Computed values

Calculations on Cs3Rb5Se4 (space group Pm) (on the lattice of Cs3Rb5Te4) with DFT-HSE06 yield a calculated bandgap energy of 2.21 eV.
When unstrained AgAlO2 (3-layer polytype, R-3m) is measured, the band gap is 3.2 eV (powder, diffuse reflectance). Calculations on 3R-silver aluminum oxide (+0.8% isotropic strain within the (10-10) plane) with B1WC yield a calculated bandgap energy of 2.78 eV.
Measurements on SiO2 (phase not stated) find a band gap of 9.0 eV (indirect). Calculations on seifertite (silicon dioxide) (space group Pbcn) with DFT-HSE06 yield a calculated bandgap energy of 7.86 eV.
Calculations on Al5 As2 N2 P1 (space group R3m) (P = 4 GPa) with DFT-PBEsol yield a calculated bandgap energy of 0.00 eV.
With DFT-HSE06, we obtain for TaRhPt2 (space group P4/mmm) a calculated bandgap energy of 0.00 eV.
Calculations on Rb2AuAgSe2 (space group C2/m) with DD-r2SCANH yield a calculated bandgap energy of 3.26 eV.
With DFT-r2SCAN, we obtain for Ca3FeNb2O9 (space group P-3m1) a calculated bandgap energy of 0.00 eV.
Calculations on Hg1 Ti2 (space group I4/mmm) with HISS yield a calculated bandgap energy of 0.00 eV.
Calculations on TlSbTeO6 (space group P312) with HSEsol yield a calculated bandgap energy of 2.90 eV.
Calculations on Co2 Nb1 Ru1 (space group P4/mmm) (+3% shear deformation between [001] and [110]) with DFT-HSE06 yield a calculated bandgap energy of 0.00 eV.
With WC, we obtain for Mg2WRh3 (space group P4/mmm) a calculated bandgap energy of 0.00 eV.
With r2SCAN0, we obtain for BaCu2GeS3Se (space group P1) (+1% biaxial strain in the (100) plane) a calculated bandgap energy of 2.87 eV.
With HSE06+D3(BJ), we obtain for Ga2 S1 Se1 (space group P3m1) (under uniaxial strain of +1% in the [1-100] direction) a calculated bandgap energy of 1.91 eV.
With vdW-DF-cx, we obtain for Ag1 Ca1 P1 (space group F-43m) a calculated bandgap energy of 0.29 eV.
With DFT (LDA), we obtain for Nb1 Se2 Te2 Zr1 (space group P2/m) a calculated bandgap energy of 0.00 eV.
With DFT-HSE06, we obtain for Au3 V1 Y2 (space group R-3m) a calculated bandgap energy of 0.00 eV.
Calculations on Al5 As4 Sb1 (space group I-4m2) with B3LYP yield a calculated bandgap energy of 2.43 eV.
With HISS, we obtain for Cu1 Pt1 W1 (space group P4/nmm) a calculated bandgap energy of 0.00 eV.
Calculations on Cd2 Hg3 S1 Te4 (space group R3m) with DFT-HSE06 yield a calculated bandgap energy of 0.18 eV.
Calculations on TiWAl (space group Cmcm) (on the lattice of VWAl) with DFT-PBEsol yield a calculated bandgap energy of 0.00 eV.
Calculations on Al1 Ge2 In1 Sr1 (space group P3m1) with HSE12s+SOC yield a calculated bandgap energy of 0.00 eV.
With DFT-HSE06, we obtain for Au8 Ta1 W1 (space group Cmmm) a calculated bandgap energy of 0.00 eV.
With MN12-SX, we obtain for P2S3 (diphosphorus trisulfide) (space group R-3m) a calculated bandgap energy of 0.71 eV.
With GW (G₀W₀@HSE06), we obtain for Bi4 Mg1 O8 (space group P-1) (+2% (001) biaxial strain, out-of-plane dimension fixed) a calculated bandgap energy of 2.46 eV.